First-principles data

Crystal; Space group; System; observed; Theory; Remark; Result
Ti2VPd; Ama2; -; -; HSE12s; -; DOS near E_F (about ±0.4 eV) 0.691 states/eV per atom
Ta2NbAsP2; Amm2, no. 38; (010) facet, 19.9 Å thin film; -; GGA-PBEsol; -; surface energy σ 2.86 J/m2
MgLaAgSi2; I-4m2, no. 119; Ag(La)^{0}, 25-atom supercell, referenced to the pure elements; -; GGA-PBEsol; -; energy of formation 3.59 eV
Ta2MoPd; P4/mmm; -; -; HSEsol; -; calculated bandgap 0.00 eV
CaZn2AlSi; I-4m2, no. 119; -; -; MS2; -; DOS near E_F (about ±0.4 eV) 0.220 states/eV per atom
Hf4VN4; I4/m; (100) surface, 3.4 Å film; -; r2SCAN+SOC; -; magnetic moment per atom 0.33 μB per atom
GaAl2PAs2; Immm, no. 71; (001) facet, 22.7 Å thin film; -; LDA; -; electron work function 4.90 eV
ScAg2InO4; P-3m1, no. 164; (10-10) facet, 11.2 Å thin film; -; HSE; -; "⟨d_NN⟩ 2.072 Å; film thickness measured between the outermost atomic centers 10.46 Å; shortest nearest-neighbor distance 2.012 Å"
Ti8Ir2Ga; C2/m, no. 12; (110) facet, 4.1 Å thin film; -; r²SCAN; -; DOS near E_F (about ±0.2 eV) 1.059 states/eV per atom
Co5Cu2Al7; P4/mmm, no. 123; Zn(Al) (site 1 of 4), Zn doping level: 7.14%; -; r²SCAN; -; "a-axis lattice constant 2.818 Å; c-axis lattice parameter 20.63 Å; mean distance between the dopant and its 13 nearest neighbours 2.633 Å; volume change per atom -0.050 %"
LaZn3Si; I4mm, no. 107; La(Zn)^{0} (4-fold site), 25-atom supercell, referenced to the pure elements; -; r2SCAN+SOC; doubtful: it includes the strain energy of another functional's geometry; energy of formation 2.19 eV
Y2Au2Bi; P4/mbm, no. 127; (100) facet, 11.8 Å thin film; -; SevenNet-l3i5 (machine-learned potential); -; surface energy σ 0.75 J/m2
Ti2VGe2; P4/mbm, no. 127; (101) facet, 9.3 Å thin film; -; GGA-PBEsol; -; surface energy σ 2.30 J/m2
BaSr2Sc2O6; I4/mmm, no. 139; (101) facet, 12.0 Å thin film; -; HSEsol; doubtful: it includes the strain energy of another functional's geometry; surface energy σ 0.75 J/m2
GaAl4AsSb4; R3m; -; -; r²SCAN; -; "a-axis lattice constant 4.303 Å; c-axis lattice parameter 52.64 Å"
Pb6Sn4S6TeSe3; Cm, no. 8; -; -; PET-MAD-S 1.6 (machine-learned potential); -; formation energy -0.56 eV per atom
Cs2CdF4; I4/mmm; -; -; HSE; -; "a-axis lattice constant 4.522 Å; c-axis lattice parameter 14.81 Å; crystal density 4.982 g/cm3; ⟨d_NN⟩ 2.457 Å; average distance d_avg from Cd to the 6 nearest atoms 2.246 Å"
In2Ga2Se3Te; Pm, no. 6; v(Se)^{0} (site 2 of 6), 32-atom supercell, referenced to the pure elements; -; HSE06+D3(BJ); doubtful: it includes the strain energy of another functional's geometry; energy of formation 2.89 eV
hexagonal gallium telluride; -; Ta(Te), site fraction 1/16; -; r2SCAN+D3(BJ); -; substitution energy 5.05 eV
fcc iridium; Fm-3m, no. 225; (311) facet, 13.9 Å thin film; bulk Ir (fcc, Fm-3m): band gap = 0 eV (a metal, no gap); r²SCAN; -; calculated bandgap 0.00 eV
Mg2C3 (magnesium sesquicarbide); C2/m, no. 12; (010) facet, 9.3 Å thin film; -; GGA-PBEsol; -; calculated minimum direct band gap 1.858 eV
Ti4Nb4Ir; I4/mmm, no. 139; (110) facet, 13.6 Å thin film; -; HSEsol; -; electron work function 4.95 eV
ZrTa2Ru4Ga; C2/m; -; -; PET-MAD-S 1.6 (machine-learned potential); doubtful; mixing energy relative to Zr3Ru4Ga and Ta3Ru4Ga in the R-3m structure -24.24 meV/atom
triclinic niobium trisulfide; -; 2D form, number of layers: 2; bulk NbS3 (P-1): band gap = 1.0 eV (photoconduction edge); HSE06+D3; -; calculated bandgap 1.26 eV